Calculated properties

aluminum orthoniobate (Cmmm); PBEsol; lowest zone-center optical phonon frequency (negative if imaginary): -50.16 cm-1; average high-frequency dielectric constant: 5.164; long-wavelength index of refraction (isotropic average): 2.272
SrAgI2Br (C2); r²SCAN+D3(BJ); lowest zone-center optical phonon frequency (negative if imaginary): 11.48 cm-1; average high-frequency dielectric constant: 3.979; long-wavelength index of refraction (isotropic average): 1.995
Li2TlAlSe4 (I-4), (001)-plane biaxial strain: -2%; r2SCAN; lowest zone-center optical phonon frequency (negative if imaginary): 58.19 cm-1; average high-frequency dielectric constant: 5.955; long-wavelength index of refraction (isotropic average): 2.440
CsRb2InBr4 (P2/m); PBEsol; lowest zone-center optical phonon frequency (negative if imaginary): 11.37 cm-1; average high-frequency dielectric constant: 3.166; long-wavelength index of refraction (isotropic average): 1.779
magnesium methanide (Fm-3m), (001)-plane biaxial strain: -1.5%; r2SCAN; lowest zone-center optical phonon frequency (negative if imaginary): 378.9 cm-1; average high-frequency dielectric constant: 7.565; long-wavelength index of refraction (isotropic average): 2.750; birefringence Δn (n_e − n_o): -0.001
monoclinic Cu2SiS3 (Cc), +1.5% biaxial strain in the (001) plane; PBEsol; lowest zone-center optical phonon frequency (negative if imaginary): 67.30 cm-1
GaAl2BP4 (P3m1); r2SCAN; lowest zone-center optical phonon frequency (negative if imaginary): 79.27 cm-1; average lattice thermal conductivity at 300 K: 18.45 W/(m·K); κ_ph(300 K) perpendicular to the c axis: 19.60 W/(m·K); lattice contribution to the c-axis thermal conductivity at 300 K: 16.15 W/(m·K); average lattice thermal conductivity of the isotopically pure crystal at 300 K: 18.70 W/(m·K)
CuPS3 (P42/mnm); r2SCAN; lowest zone-center optical phonon frequency (negative if imaginary): 42.62 cm-1; average high-frequency dielectric constant: 6.504; long-wavelength index of refraction (isotropic average): 2.550
Ag3Au3O4 (R-3m); PBEsol; lowest zone-center optical phonon frequency (negative if imaginary): 59.02 cm-1
Hf2CoZnGe2 (P3m1); MACE-MPA-0 (machine-learned potential); lowest zone-center optical phonon frequency (negative if imaginary): 97.40 cm-1
cadmium(II) sulfide (R3m), biaxially strained by +2.25% in the (0001) plane, cell otherwise fixed; MACE-MPA-0 (machine-learned potential); lowest zone-center optical phonon frequency (negative if imaginary): 29.12 cm-1
vacancy-ordered double perovskite Cs2RuBr6; r2SCAN (remark: doubtful: the run may have ended in a false, metastable or unconverged electronic or spin state); lowest zone-center optical phonon frequency (negative if imaginary): -155.1 cm-1
MgCrTeO6 (P312); HSEsol; lowest zone-center optical phonon frequency (negative if imaginary): -351.7 cm-1
Y3ZnGa3Ge2 (P-62m); MACE-MPA-0 (machine-learned potential); lowest zone-center optical phonon frequency (negative if imaginary): 69.08 cm-1
GaAl3As3Sb (R3m); r2SCAN; lowest zone-center optical phonon frequency (negative if imaginary): 82.42 cm-1; average lattice thermal conductivity at 300 K: 38.44 W/(m·K); κ_ph(300 K) perpendicular to the c axis: 36.96 W/(m·K); lattice contribution to the c-axis thermal conductivity at 300 K: 41.39 W/(m·K); average lattice thermal conductivity of the isotopically pure crystal at 300 K: 39.12 W/(m·K)
HfTeHBr (R3m); rVV10; lowest zone-center optical phonon frequency (negative if imaginary): 100.8 cm-1
Na2NiSnTe4 (I-4); PBEsol; lowest zone-center optical phonon frequency (negative if imaginary): -42.01 cm-1
rhombohedral lanthanum aluminum oxide (R-3c); PBEsol; lowest zone-center optical phonon frequency (negative if imaginary): 28.00 cm-1; average high-frequency dielectric constant: 4.781; long-wavelength index of refraction (isotropic average): 2.187; birefringence Δn (n_e − n_o): -0.018; vs measured: electronic permittivity 4.51 (perovskite, single crystal, FTIR reflectivity with factorized TO-LO fit), refractive index 2 (single crystal, at 611 nm)
RhSn (P63/mmc); PET-OMat-S (machine-learned potential); lowest zone-center optical phonon frequency (negative if imaginary): 135.9 cm-1
Ir3In (Pm-3m), at the lattice parameters of Pt3In; PET-MAD-S 1.6 (machine-learned potential); lowest zone-center optical phonon frequency (negative if imaginary): 26.04 cm-1
MgCd2WO6 (R3); r2SCAN; lowest zone-center optical phonon frequency (negative if imaginary): 43.29 cm-1
CsRbLi2BrCl3 (Cm); PET-MAD-S 1.6 (machine-learned potential); lowest zone-center optical phonon frequency (negative if imaginary): 38.56 cm-1
K2AgRhH6 (P-3m1), at the lattice parameters of Rb2AgRhH6; r2SCAN; lowest zone-center optical phonon frequency (negative if imaginary): -36.06 cm-1
L12 Pt3Sn, (001)-plane biaxial strain: -1%; rev-vdW-DF2; lowest zone-center optical phonon frequency (negative if imaginary): 83.46 cm-1
chalcopyrite cadmium silicon diarsenide, (100)-plane biaxial strain: +1%; PBEsol; lowest zone-center optical phonon frequency (negative if imaginary): 45.89 cm-1
NaCd2GaO4 (I-42m), at the lattice parameters of AgCd2GaO4; r2SCAN; lowest zone-center optical phonon frequency (negative if imaginary): 96.06 cm-1
Ba2MnTeO6 (Fm-3m), (001)-plane biaxial strain: +0.75%; MACE-MPA-0 (machine-learned potential) (remark: not the ground state); lowest zone-center optical phonon frequency (negative if imaginary): 96.43 cm-1
MnFeTe2 (P-4m2); rVV10 (remark: doubtful: the cells may be in different spin or electronic states, so their differences needn't come from the stated change); lowest zone-center optical phonon frequency (negative if imaginary): 81.95 cm-1
stannite Cu2ZnSiTe4 (I-42m), (100)-plane biaxial strain: -1.2%; PET-OMat-S+D3(BJ) (machine-learned potential); lowest zone-center optical phonon frequency (negative if imaginary): 44.20 cm-1
Ca2Cu2NAs (P-6m2); PBEsol; lowest zone-center optical phonon frequency (negative if imaginary): -166.4 cm-1
VPd2Ag (P4/mmm); HISS; lowest zone-center optical phonon frequency (negative if imaginary): 88.75 cm-1
TiVC2 (R3m); SevenNet-0 (machine-learned potential); lowest zone-center optical phonon frequency (negative if imaginary): 139.6 cm-1